- La2Rh3Cd in R-3m, on the lattice of La2Rh3Zn: r²SCAN density of states within about 0.2 eV of the Fermi energy 0.466 states/eV per atom, shear modulus (VRH average) 46.23 GPa, modulus of elasticity (Hill average) 125.6 GPa, second-order elastic constant C$_{11}$ 200.2 GPa, second-order elastic constant C$_{12}$ 82.07 GPa, second-order elastic constant C$_{13}$ 136.3 GPa
- Ga$_{5}$As$_{2}$Sb$_{3}$ in R3m, biaxially strained by -0.75% in the (0001) plane: r²SCAN density of states within about 0.2 eV of the Fermi energy 0.021 states/eV per atom, strain energy 1.379 meV per atom, mean in-plane stress σ$_{∥}$ (positive = tensile) -1.039 GPa
- Ru$_{2}$PtNiAl$_{4}$ in P4mm: HISS+SOC density of states within about 0.2 eV of the Fermi energy 0.220 states/eV per atom
- BaCuZn$_{2}$ in R3m: HSE06 density of states within about 0.2 eV of the Fermi energy 0.448 states/eV per atom, mean magnitude of the group velocity on the Fermi surface 6.824 10⁵ m/s
- Zr$_{5}$W$_{4}$ in I4/mmm: BEEF-vdW density of states within about 0.2 eV of the Fermi energy 1.150 states/eV per atom
- SrRhIrGe$_{2}$ in I$\bar{4}$m2, under biaxial strain of +1.5% in the (110) plane, other dimensions fixed: N12 density of states within about 0.2 eV of the Fermi energy 0.305 states/eV per atom, strain energy 5.607 meV per atom, mean in-plane stress σ$_{∥}$ (positive = tensile) 3.423 GPa
- CdGeP$_{2}$ in P$\bar{4}$m2, in the unit cell of CdSnP$_{2}$: BLYP density of states within about 0.2 eV of the Fermi energy 0.237 states/eV per atom, mean magnitude of the group velocity on the Fermi surface 2.876 10⁵ m/s
- PuIn$_{3}$ in Pm$\bar{3}$m: PBEsol (remark: not the ground state) density of states within about 0.2 eV of the Fermi energy 2.389 states/eV per atom, mean magnitude of the group velocity on the Fermi surface 1.453 10⁵ m/s, spin polarization around the Fermi energy 76.97 %, shear modulus (VRH average) 41.67 GPa, modulus of elasticity (Hill average) 103.2 GPa, second-order elastic constant C$_{11}$ 108.7 GPa
- HfZr5GaSb2 in Amm2, -3% biaxial strain in the (001) plane: vdW-DF3-opt1 density of states within about 0.2 eV of the Fermi energy 0.350 states/eV per atom
- Cu5AuSn2 in Amm2: PBEsol density of states within about 0.2 eV of the Fermi energy 0.259 states/eV per atom
- CuAu-type NiPt: HSE06 density of states within about 0.2 eV of the Fermi energy 0.324 states/eV per atom, spin polarization around the Fermi energy -35.18 %, largest single-site spin moment (m$_{max}$) 1.219 μ_B; vs observed: Ni0.5Pt0.5 (alloy, Fm-3m): ordered moment = 0.28 μB (for Ni, magnetic diffuse neutron scattering)
- CoAgInBi in Pmn2$_{1}$, [100] axis strained uniaxially by -1.5%: TM density of states within about 0.2 eV of the Fermi energy 0.600 states/eV per atom